When Al [Fm-3m] is calculated with GGA-PBEsol, the volume is 16.2 Å³/atom. In the lab, Al (Fm-3m) shows a volume of 16.60 Å³/atom (diffraction).

When MoS$_2$Te$_2$W [P$\bar{6}$m2] (+1.6% equibiaxial strain in (0001)) is calculated with rVV10, the volume is 22.8 Å³/atom.

We ran PET-OMat-S (machine-learned potential) on VAl5 [R-3c] and found that its volume is 15.4 Å³/atom.

When Mo5B6 [Cmmm] (+1% biaxial strain in the (010) plane) is calculated with PET-OMat-S (machine-learned potential), the volume is 10.1 Å³/atom.

We ran GGA-PBEsol on TaNbN2 [Imm2] and found that its volume is 10.7 Å³/atom.

We ran MACE-MPA-0 (machine-learned potential) on Ge$_3$Si [P$\bar{6}$m2] (+2% strain applied along the [1$\bar{1}$00] axis) and found that its volume is 22.9 Å³/atom.

We ran PBE+D3(BJ) on B2 FRb and found that its volume is 20.0 Å³/atom. As measured, FRb (Fm-3m) has a volume of 22.43 Å³/atom (diffraction).

We ran r²SCAN on C$_2$SiTi [P3m1] (+2% equibiaxial strain in (0001)) and found that its volume is 11.9 Å³/atom.

When Si$_3$Sn [Pmma] is calculated with GGA-PBE, the volume is 23.7 Å³/atom.

We ran GGA-PBEsol on 2H-AlCuO$_2$ (-1% equibiaxial strain in (0001)) and found that its volume is 9.8 Å³/atom. Experimentally, unstrained AlCuO2 (P63/mmc) has a volume of 9.99 Å³/atom (diffraction).

When Ge$_5$PbSi$_4$ [I$\bar{4}$m2] is calculated with PET-OMAD-S (machine-learned potential), the volume is 23.0 Å³/atom.

When GeO$_6$PbZr [P2] is calculated with GGA-PBEsol, the volume is 22.2 Å³/atom.

When Ag$_4$SeTe [Pc] (at 0.5 gigapascals) is calculated with GGA-PBEsol, the volume is 20.5 Å³/atom.

When InN [F-43m] (+2% uniaxial strain along [111]) is calculated with PET-OMat-S (machine-learned potential), the volume is 16.3 Å³/atom. Experiment gives unstrained InN (P63mc) a volume of 15.39 Å³/atom (diffraction).

When GeMnO$_4$Zn [Pnma] is calculated with PBE+U, the volume is 12.2 Å³/atom.

When perovskite-type Mn4C is calculated with GGA-PBE (remark: doubtful), the volume is 10.7 Å³/atom.

When P-AlCTi$_3$ (at 6 gigapascals) is calculated with GGA-PBEsol, the volume is 13.7 Å³/atom.

When Al$_2$LaO$_6$Sc [P$\bar{3}$m1] is calculated with GGA-PBEsol, the volume is 11.8 Å³/atom.

We ran r2SCAN+rVV10 on BiSbSnTe$_4$ [R3m] and found that its volume is 32.4 Å³/atom.

We ran EAM (force field) on Co$_2$Fe$_3$Ni [P4/mmm] (-1% equibiaxial strain in (100)) and found that its volume is 11.4 Å³/atom.

When NbSe$_5$Ta [I4mm] (at 6 gigapascals) is calculated with MACE-MPA-0 (machine-learned potential), the volume is 26.4 Å³/atom.

We ran DFT-LDA on cubic GeTe and found that its volume is 25.2 Å³/atom. In experiments on it, the volume is 27.27 Å³/atom (diffraction).

When Br$_6$CdCs$_2$Pb [P4/mmm] is calculated with DFT-LDA, the volume is 35.1 Å³/atom.

When rocksalt AsSn is calculated with PET-OMat-S (machine-learned potential), the volume is 24.3 Å³/atom.

When TaSi5Ge6 [P-4m2] is calculated with PET-OMAD-S (machine-learned potential), the volume is 21.8 Å³/atom.

We ran MACE-MPA-0 (machine-learned potential) on AuPdSnTi [F$\bar{4}$3m] (at 15 gigapascals) and found that its volume is 16.5 Å³/atom.

We ran PET-OMAD-S (machine-learned potential) on Cl$_4$Cs$_6$O [R$\bar{3}$c] (+0.8% strain applied along the [11$\bar{2}$0] axis) and found that its volume is 37.4 Å³/atom. As measured, unstrained Cl4Cs6O (R-3c) has a volume of 38.18 Å³/atom (diffraction).

We ran GGA-PBEsol on Ge$_2$SiZr [P3m1] and found that its volume is 25.1 Å³/atom.

We ran PW91 on Ag$_2$GaInSe$_4$ [Ama2] and found that its volume is 28.2 Å³/atom.

When O$_6$PbSn$_2$Sr [Pmm2] is calculated with MACE-MPA-0 (machine-learned potential), the volume is 14.1 Å³/atom.

We ran PET-OMat-S+D3(BJ) (machine-learned potential) on ILiO$_3$ [P6$_3$] (+3% strain applied along the [0001] axis) and found that its volume is 13.2 Å³/atom. As measured, unstrained ILiO3 (P63) has a volume of 13.44 Å³/atom (diffraction).

We ran SevenNet-l3i5 (machine-learned potential) on CaO$_4$Zn$_3$ [R3m] and found that its volume is 13.6 Å³/atom.